{"compound": "KNi₂S₂", "space_group": "I4/mmm", "method": "SevenNet-l3i5 (machine-learned potential)", "C44 [GPa]": 3.35, "ν_VRH": 0.333, "isotropic aggregate VP [km s⁻¹]": 2.666, "polycrystalline shear wave velocity [km s⁻¹]": 1.335, "Debye temperature from elastic constants [K]": 168.7}
{"compound": "CsH₂PO₄", "space_group": "Fdd2", "method": "HSE06", "calculated VBM–CBM gap [eV]": 6.95}
{"compound": "MgCrRh2", "space_group": "P4/mmm", "method": "PET-OMat-S (machine-learned potential)", "lowest zone-centre optic mode frequency (negative when imaginary) [cm-1]": 131.6}
{"compound": "ordered Cu₂Cd₀.₅Hg₀.₅Cl₄", "space_group": "Amm2", "method": "PET-OMat-S (machine-learned potential)", "B0 [GPa]": 16}
{"compound": "LaLuMn₂Al₆", "space_group": "Fm-3m", "method": "PBEsol", "remark": "without LO-TO splitting", "maximum zone-center phonon frequency (no LO-TO splitting) [cm-1]": 522}
{"compound": "Co4Sb4SeS3", "space_group": "R3", "method": "PBEsol", "volume per atom [Å³ per atom]": 16.3}
{"compound": "SrCuO₂", "space_group": "Cmcm", "system": "-2% uniaxial strain along [010]", "method": "PBEsol+DMFT", "largest local d moment surviving at long times in the paramagnet [Bohr magnetons]": 0.924, "maximum instantaneous local moment of a d shell [Bohr magnetons]": 0.971}
{"compound": "NiPd₂", "space_group": "C2/m", "system": "at 16 GPa", "method": "WC", "D(E) averaged from about 0.2 eV below to about 0.2 eV above EF [states/eV per atom]": 1.503, "spin polarization P close to the Fermi level [%]": -61.93, "maximum local spin moment [Bohr magnetons]": 0.822}
{"compound": "LaAsO₄", "space_group": "I4₁/amd", "system": "-3% biaxial strain in the (001) plane", "method": "HSE06", "calculated min. direct gap [eV]": 6.248, "average in-plane stress (tensile positive) [GPa]": -6.402}
{"compound": "W2HfS5Te", "space_group": "P3m1", "method": "LDA", "remark": "doubtful: it includes the strain energy of another functional's geometry", "ΔHf [eV per atom]": -0.95}
{"compound": "Ag₃Pd₅", "space_group": "C2/m", "system": "C2/m order with 46% unlike pairs", "method": "HSE06", "remark": "doubtful: it includes the strain energy of another functional's geometry", "ΔE relative to the Imm2 configuration [meV per atom]": -4.512}
{"compound": "ordered VSnS₃.₅Se₀.₅", "space_group": "P3m1", "method": "r²SCAN", "D(E) averaged from about 0.4 eV below to about 0.4 eV above EF [states/eV per atom]": 0.357, "spin polarization P close to the Fermi level [%]": 86.18, "maximum local spin moment [Bohr magnetons]": 1.281}
{"compound": "fcc Ar", "space_group": "Fm-3m", "system": "at 2 GPa", "method": "rVV10", "effective mass of electrons [m₀]": 0.48, "measured": "Ar (solid, Fm-3m) at ambient pressure: electron mass 0.5 m_e (from Wannier series of Xe impurity, impurity exciton spectra)"}
{"compound": "Fe₂Ga₂O₅", "space_group": "P-3m1", "system": "spins ferromagnetic", "method": "HSE06", "net magnetization [μ_B/atom]": 0.90}
{"compound": "ordered W₀.₂₅Mo₀.₇₅S₁.₇₅Se₀.₂₅", "space_group": "P3m1", "method": "HSE06+D3(BJ)", "ΔHf [eV per atom]": -1.02}
{"compound": "MgGa₂SSe₃", "space_group": "P1", "system": "+1% uniaxial strain along [001]", "method": "PBEsol", "volume per atom [Å³ per atom]": 24.4}
{"compound": "La₂TaPt₄Si₃", "space_group": "P-4m2", "method": "PET-OMat-S (machine-learned potential)", "B0 [GPa]": 141}
{"compound": "C₂₄H₁₀F₂₄N₁₀Rh₂", "space_group": "P-1", "method": "vdW-DF-cx", "remark": "doubtful: it includes the strain energy of another functional's geometry", "ΔHf [eV per atom]": -0.83}
{"compound": "PtWS₄", "space_group": "C2/m", "method": "r2SCAN+rVV10", "volume per atom [Å³ per atom]": 19.1}
{"compound": "27H-SiC", "space_group": "P3m1", "system": "+1% uniaxial strain along [11-20]", "method": "HSE06", "average transverse strain [%]": -0.148}
{"compound": "TaAg₈", "space_group": "I4/mmm", "method": "SevenNet-0 (machine-learned potential)", "C44 [GPa]": 26.16, "ν_VRH": 0.410, "isotropic aggregate VP [km s⁻¹]": 3.383, "polycrystalline shear wave velocity [km s⁻¹]": 1.318, "Debye temperature from elastic constants [K]": 170.4}
{"compound": "ordered BaAl₀.₅Ga₀.₅SnH", "space_group": "P3m1", "system": "+0.75% uniaxial strain along [0001]", "method": "PET-OMAD-S (machine-learned potential)", "volume per atom [Å³ per atom]": 23.4}
{"compound": "Hg₃Zn₃SeTe₅", "space_group": "P3m1", "method": "PET-MAD-S 1.6 (machine-learned potential)", "lowest zone-centre optic mode frequency (negative when imaginary) [cm-1]": 18.08}
{"compound": "CaBrCl", "space_group": "Cmmm", "method": "PBEsol", "directional harmonic mean hole mass ⟨1/mh*⟩⁻¹ [m₀]": 1.970}
{"compound": "Ti₅Nb₄Al", "space_group": "P4/mmm", "method": "LDA", "calculated VBM–CBM gap [eV]": 0.00}
{"compound": "SnB₂VO₆", "space_group": "R-3", "system": "-0.8% uniaxial strain along [0001]", "method": "HSE06", "average transverse strain [%]": 0.156}
{"compound": "W₂Ga₃", "space_group": "P-1", "method": "r2SCAN-L", "D(E) averaged from about 0.2 eV below to about 0.2 eV above EF [states/eV per atom]": 0.489}
{"compound": "Ag₂SrO₂", "space_group": "P-3m1", "system": "on the lattice of Na2SrO2", "method": "MACE-MPA-0 (machine-learned potential)", "G_VRH [GPa]": 33.39, "E_Hill [GPa]": 90.47, "C11 [GPa]": 143.8, "C12 [GPa]": 75.07, "C13 [GPa]": 92.82, "C33 [GPa]": 125.1}
{"compound": "Cu₂GeS₃", "space_group": "Imm2", "system": "at 2.5 GPa", "method": "HSE06", "calculated min. direct gap [eV]": 0.790, "measured": "Cu2GeS3 (Cc) at ambient pressure: band gap 1.59 eV (exciton photoluminescence)"}
{"compound": "FeSe₄", "space_group": "C2/m", "method": "r²SCAN", "calculated VBM–CBM gap [eV]": 0.00}
{"compound": "Mo₃Zn", "space_group": "Pm-3n", "method": "PET-OMat-S (machine-learned potential)", "volume per atom [Å³ per atom]": 15.2}
{"compound": "Nb2Co3Al", "space_group": "P4/mmm", "system": "+4.5% biaxial strain in the (110) plane, other dimensions held", "method": "PBEsol", "D(E) averaged from about 0.2 eV below to about 0.2 eV above EF [states/eV per atom]": 0.986, "strain energy [meV per atom]": 67.56, "average in-plane stress (tensile positive) [GPa]": 16.98}